DFT results

DFT (r2SCAN) run on Cu3Al (Pmmm) finished: N(E) within ~0.2 eV of EF = 0.267 states/eV per atom, average Fermi velocity = 10.65 10⁵ m/s
DFT (r2SCAN) run on barium monogermanide (Cmcm) finished: N(E) within ~0.2 eV of EF = 0.269 states/eV per atom
DFT-LDA run on zinc-blende AlP (F-43m), +1.5% uniaxial strain along [001], other dimensions held finished: strain energy Es = 1.760 meV per atom, σ (uniaxial, tension positive) = 1.958 GPa
DFT (PBEsol) run on nickel monoaluminide (R-3m), CuPt-type starting geometry finished: N(E) within ~0.2 eV of EF = 0.394 states/eV per atom, average Fermi velocity = 6.304 10⁵ m/s
DFT-LDA run on simple cubic elemental silicon finished: volume per atom = 16 Å^3/atom [observed: Si (Fd-3m): volume = 20.02 Å³/atom (diffraction)]
DFT (PBE) run on TiTaSi2 (titanium tantalum silicide) (Immm), under biaxial strain of +2% in the (010) plane finished: length of lattice vector a = 3.642 Å, length of lattice vector b = 4.466 Å, lattice constant c = 7.671 Å, volumetric mass density = 7.585 g cm⁻³, average nearest-neighbor distance = 2.634 Å, smallest first-neighbour distance of silicon = 2.622 Å
HSE06@PBE run on cristobalite-type boron orthophosphate, under biaxial strain of -3% in the (001) plane finished: calculated min. direct gap = 9.672 eV
revPBE run on NiCoGeSi (P21/m) finished: volume per atom = 13 Å^3/atom
DFT (r2SCAN) run on Ti3CN2 (P-3m1), under biaxial strain of +1.5% in the (0001) plane finished: lowest zone-center optical phonon frequency (negative if imaginary) = 161.3 cm^-1
LAK run on tungsten(IV) sulfide, isolated sheet, with the lattice vectors of WSe2 (remark: without LO-TO splitting) finished: highest Γ-point phonon frequency = 408 cm^-1
DFT (PBEsol) run on B20 MnSi (P213), -2.25% biaxial strain in the (001) plane, other dimensions held finished: N(E) within ~0.2 eV of EF = 0.756 states/eV per atom, spin polarization near the Fermi level = -19.52 %, largest local magnetic moment (spin contribution) = 0.779 μ_B, strain energy Es = 20.13 meV per atom, average in-plane stress (tensile positive) = -13.54 GPa [observed: unstrained MnSi (B20, P213): ordered moment = 0.4 μB (for Mn, approximate, low-temperature helical phase)]
DFT (PBEsol) run on CdHg2Te3 (cadmium mercury telluride) (C222) (remark: doubtful: it includes the strain energy of another functional's geometry) finished: formation energy per atom = -0.2 eV atom⁻¹
DFT (PBEsol) run on Ni2GeSi (Pmc21), under biaxial strain of +2.4% in the (001) plane finished: volume per atom = 13 Å^3/atom
GFN1-xTB (tight binding) run on GeSi5 (P3m1) finished: volume per atom = 22 Å^3/atom
r2SCAN0 run on La2ZnSnO6 (lanthanum zinc tin oxide) (R-3) finished: calculated VBM–CBM gap = 6.0 eV
PET-OMat-S (machine-learned potential) run on Ge3Sn2Se2Te3 (I4mm), under an applied pressure of 2 GPa finished: volume per atom = 27 Å^3/atom
DFT (PBEsol) run on IrLiCs2C6N6 (Fm-3m), +3.6% (001) biaxial strain, out-of-plane dimension fixed finished: average nearest-neighbor distance = 1.625 Å, smallest first-neighbour distance of carbon = 1.173 Å, maximum first-shell C–neighbour separation r_max = 1.175 Å
PET-OMat-S (machine-learned potential) run on La2ZnTi3O10 (lanthanum zinc titanium oxide) (I-4m2), under an applied pressure of 4 GPa finished: volume per atom = 12 Å^3/atom
MACE-MPA-0 (machine-learned potential) run on NbSe2, sheet, +3.6% biaxial strain in its plane (remark: without LO-TO splitting) finished: highest Γ-point phonon frequency = 283 cm^-1
DFT (r2SCAN) run on Ba5V4AgO15 (barium vanadium silver oxide) (R-3m) finished: largest local magnetic moment (spin contribution) = 0.550 μ_B
DFT-LDA run on CoFe2 (Cmmm) finished: N(E) within ~0.2 eV of EF = 0.832 states/eV per atom, spin polarization near the Fermi level = -14.58 %, largest local magnetic moment (spin contribution) = 2.494 μ_B
r2SCAN+rVV10 run on MoTaS2Te2 (P3m1) finished: N(E) within ~0.2 eV of EF = 0.535 states/eV per atom
DFT (PBEsol) run on CdZnSi2O6 (Cm), under biaxial strain of +1.5% in the (010) plane finished: strain energy Es = 4.879 meV per atom, average in-plane stress (tensile positive) = 5.575 GPa
DFT (r2SCAN) run on Ru2Rh intermetallic (Cmcm), -1.6% uniaxial strain parallel to [100] finished: maximum first-shell Rh–neighbour separation r_max = 2.733 Å, mean lateral strain ε_lat = 0.393 %
DFT (PBEsol) run on LaLuO3 (P3m1) (remark: without LO-TO splitting) finished: highest Γ-point phonon frequency = 528 cm^-1
MACE-MPA-0+D3(BJ) (machine-learned potential) run on NbTaLiNaO6 (R3) finished: lowest zone-center optical phonon frequency (negative if imaginary) = 124.0 cm^-1
DFT-LDA run on VW3S7Se (P3m1) finished: net magnetization = 0.0 Bohr magnetons per atom
SevenNet-0 (machine-learned potential) run on YRe2SiC (Cmcm), +1% uniaxial strain along [001] finished: strain energy Es = 0.598 meV per atom, σ (uniaxial, tension positive) = 1.175 GPa
DFT (PBEsol) run on MgPbS2 (Pmmn), +2% uniaxial strain along [100] finished: calculated VBM–CBM gap = 1.1 eV
rev-vdW-DF2 run on GaAlN2 (gallium aluminum nitride) (Cm), under biaxial strain of +1% in the (100) plane finished: calculated VBM–CBM gap = 2.8 eV
DFT (PBE) run on MgCdSe2 (magnesium cadmium selenide) (P3m1) (remark: doubtful) finished: ε∞ (isotropic average) = 5.840, orientationally averaged refractive index in the long-wavelength limit = 2.417
DFT (PBE) run on Sn2STe (P4/mmm), under an applied pressure of 0.5 GPa finished: calculated VBM–CBM gap = 0.0 eV